Er2Ti2O7 pyrochlore: calculated and measured properties

Bulk modulus
- calculated, r²SCAN+U: 210 GPa
- calculated, DFT (r2SCAN): 211 GPa
- measured: 220 GPa (cubic pyrochlore, powder, high-pressure XRD equation of state)

Density
- calculated, r²SCANh: 7.2 g/cm³
- calculated, r²SCAN+rVV10: 7.19 g/cm³
- calculated, r²SCAN+U: 7.13 g/cm³
- calculated, DFT (r2SCAN): 7.14 g/cm³
- calculated, hybrid DFT (HSE06): 7.18 g/cm³
- measured: 7000 kg/m³, or 7 g/cm³